hybrid DFT (HSE06) predicts that orthorhombic Cs-Pb-Sn-Bi compound Cs₂PbSnBi₂ [Pnma, orthorhombic] has a calculated band gap Eg of 1.14 eV.
DFT (r2SCAN) predicts that orthorhombic TiRu₂O₆ (titanium ruthenium oxide) [P2₁2₁2, orthorhombic] has a calculated band gap Eg of 0.16 eV.
evGW0 gives tetragonal BeGeN₂ [P4̄m2, tetragonal] a calculated band gap Eg of 5.05 eV. Experimentally, BeGeN2 (Pmc21) has a band gap of 4.9 eV (powder, diffuse reflectance).
hybrid DFT (HSE06) gives Bi2P3N7 [P-421m] a calculated band gap Eg of 3.02 eV.